First-principles data

| Crystal | Space group | System | Method | Remark | Result | observed |
|---|---|---|---|---|---|---|
| Cl4 Cs2 I2 Sn1 | I4/mmm, No. 139 | - | PBEsol | - | computed Eg^dir 1.168 eV | - |
| Zr27O49 | P3m1 | +0.8% biaxial strain in the (11-20) plane | r²SCAN+SOC | - | computed Eg^dir 0.513 eV | - |
| O7 Sr1 Ti2 Zr1 | C2, No. 5 | on the lattice of CaZrTi2O7 | HSE06 | - | computed Eg^dir 5.500 eV; orientationally averaged effective hole mass (harmonic average) 1.917 m0 | - |
| C2H9N4Se4P | Cc | - | HISS | - | computed Eg^dir 3.650 eV | - |
| Bi1 O2 | C2/c, No. 15 | +1% biaxial strain in the (001) plane | GW (G₀W₀@r²SCAN) | - | computed Eg^dir 2.365 eV | unstrained Bi1 O2 (C2/c): optical gap = 2.0 eV (at an unstated temperature) |
| Cd8 Mg2 S6 Se3 Te1 | Pm, No. 6 | at 6 GPa | r2SCAN | - | computed Eg^dir 1.419 eV | - |
| dimorphite (As4S3) | Pnma | at 0.5 GPa | HSE06+D3 | - | computed Eg^dir 2.774 eV | - |
| Cs1 Li2 Rb1 Te2 | P4mm, No. 99 | - | PBEsol | - | computed Eg^dir 2.306 eV | - |
| Li1 Na1 S2 Zn1 | P3m1, No. 156 | -0.75% biaxial strain in the (0001) plane | HSE06 | - | computed Eg^dir 3.090 eV; orientationally averaged effective hole mass (harmonic average) 0.753 m0 | unstrained Li1 Na1 S2 Zn1 (alloy, P-3m1): band gap = 3.41 eV (UV-Vis transmission) |
| As4 O7 Se1 | P1̄, No. 2 | - | r²SCAN+D4 | - | computed Eg^dir 2.874 eV | - |
| ScHfNO2 | I212121 | -1% biaxial strain in the (001) plane | HSE06 | - | computed Eg^dir 4.167 eV; orientationally averaged effective hole mass (harmonic average) 0.880 m0; E(ε) − E(0) 3.503 meV atom⁻¹; mean in-plane normal stress in the tension-positive convention -4.444 GPa | - |
| Ga2Al5P7 | R3m | -2% uniaxial strain along [11-20] | PBEsol+D3 | - | computed Eg^dir 2.011 eV | - |
| Al3 As1 In1 P1 Sb2 | I2₁2₁2₁, No. 24 | - | r2SCAN | - | computed Eg^dir 1.410 eV | - |
| As3 B7 Sb4 | R3, No. 146 | -1.2% biaxial strain in the (0001) plane | mTASK | - | computed Eg^dir 2.368 eV | - |
| At1 Br2 I1 | Cmc2₁, No. 36 | - | HSE06+D3 | doubtful: it relaxed to a cell whose proportions differ from the given one's by over 8% | computed Eg^dir 2.753 eV; orientationally averaged effective hole mass (harmonic average) 2.870 m0 | - |
| gamma-PbGe₄O₉ | - | +2.4% uniaxial strain along [100] | HSE06 | - | computed Eg^dir 5.379 eV | - |